Crystal, Space group, Case, Method, Remark, Result, measured
monoclinic Lu2O3, C2/m, -, PW91, -, V/N 13.2 Å³/atom, Lu2O3 (I213): volume 14.02 Å³/atom (diffraction)
Te2 Zr1, -, 2D slab, DFT-PBEsol, -, vacuum work function 4.93 eV, -
Bi2 Mn1 Se4, -, 2D slab, DFT-PBE, -, ionisation energy 5.26 eV, -
2H-CuGaO2, -, -, GW (G0W0 from PBE), -, calculated electronic band gap 2.32 eV, CuGaO2 (delafossite): optical gap 3.6 eV (direct absorption edge)
luzonite-type In0.25Ga0.75As, -, under biaxial strain of -2.4% in the (001) plane, DFT-PBEsol, -, V/N 23.4 Å³/atom, -
N3 Na1, No. 12, pressurized to 3 GPa, PBEsol+D3(BJ), -, CBM effective mass 1.05 mₑ, -
rock salt AgCl, No. 225, "[001], [110] shear strain component = +4.5%", r²SCAN+rVV10, -, CBM effective mass 0.28 mₑ, unstrained AgCl (Fm-3m): electron mass 0.43 m_e (polaron)
Bi2 O8 Sb1 Ta1, No. 65, -, DFT-PBE, -, V/N 14.7 Å³/atom, -
O4 Sc1 Ta1, No. 65, -, DFT-PBEsol, doubtful, CBM effective mass 0.90 mₑ, -
monoclinic KO3Cl, -, "[100], [010] shear strain component = +2.25%", PET-MAD-S 1.6+D3(BJ) (machine-learned potential), -, total energy per atom referenced to zero strain 0.497 meV per atom; shear stress τ 0.436 GPa, -
Pt1 S4 Zr1, No. 10, -4.5% axial strain in the [010] direction, PBE0@PBE, -, calculated minimum direct energy gap 2.284 eV, -
ordered WReSe3.5Te0.5, No. 6, -1.5% axial strain in the [100] direction, PBE+D3(BJ), -, maximum distance from Se to its first-shell neighbors 2.574 Å; average transverse strain 0.374 %, -